Computed values

PBEsol gives tetragonal In8O8Te3S in P4/mmm a near-Fermi-level density of states (DOS, window half-width ≈ 0.4 eV) of 0.229 states/eV per atom. r2SCAN+rVV10 gives orthorhombic germanium(II) sulfide in Pnma (+3.6% shear strain between [010] and [001]) (remark: doubtful) a CBM effective mass of 0.32 m0. Experiment gives CuAs2O4 (P42/mbc) a net moment of 0.15 μB/atom (at 1.85 K, by SQUID magnetometry, on randomly oriented crystals). rev-vdW-DF2 predicts that trippkeite (copper(II) metaarsenite) has a magnetization M of 0.14 μB/atom. PBEsol gives tetragonal Co2FeHf3 in P4/mmm a unit cell dimension a of 3.102 Å, a c of 9.321 Å, a density ρ of 13.13 g/cm^3 and an avg. NN distance r_NN of 2.681 Å. r2SCAN-L predicts that rhombohedral Fe6Co in R-3m has a near-Fermi-level density of states (DOS, window half-width ≈ 0.2 eV) of 1.670 states/eV per atom. When unstrained AgInSe2 (chalcopyrite, I-42d) is measured, the refractive index is 2.62 (at 10600 nm). evGW0@r2SCAN gives tetragonal silver indium diselenide (+0.8% uniaxial strain along [001]) an E_onset (α = 10 μm⁻¹) of 2.126 eV, a 589 nm reflectivity of 25.23 %, a refractive index at 589 nm of 2.938, an optical constant k at λ = 589 nm of 0.457, a refractive index at 193 nm of 2.430 and an optical constant k at λ = 193 nm of 1.619. When Kr (solid, Fm-3m) at ambient pressure is measured, the electron mass is 0.5 m_e (from Wannier series of methyl iodide impurity, impurity absorption spectra). r2SCAN+D3(BJ) predicts that cubic krypton in Fm-3m (at 8 GPa) has a CBM effective mass of 0.34 m0. r2SCAN+D3(BJ) predicts that monoclinic C9H9ClO3 in P21 has a calculated smallest direct gap of 3.441 eV. PBEsol predicts that orthorhombic MoHf4 in Fmmm has a volume per atom of 20.0 Å³/atom. BLYP predicts that Ba2NbIrO6 in Fm-3m has a Hill shear modulus of 79.97 GPa, a Young's modulus (Voigt–Reuss–Hill average) of 203.7 GPa, an elastic tensor component C11 of 275.6 GPa, an elastic tensor component C12 of 87.44 GPa and an elastic tensor component C44 of 71.72 GPa. PBEsol gives GeSi3O8 in P2/m a volume per atom of 8.2 Å³/atom. HSE06 predicts that La2GaO2 in I4/mmm has a calculated band-gap energy of 0.00 eV.